Cs3Sb2Br9 (P-3m1) by vdW-DF2 → lattice constant a 8.104 Å, lattice constant c 10.027 Å; vs lab value: a = 7.896, c = 9.699 Å (trigonal layered halide perovskite, synchrotron powder XRD)
AgIO3 (Pca21) by RPBE → volume 20.5 Å³ per atom; vs lab value: volume 15.94 Å³/atom (diffraction)
GdN (Fm-3m) by AM05 → theoretical band gap 0.00 eV; vs lab value: GdN (Fm-3m): band gap 0.95 eV (film, 95 nm, optical absorption)
NbSe3 (P21/m) by r²SCAN → magnetic moment 0.00 μB per atom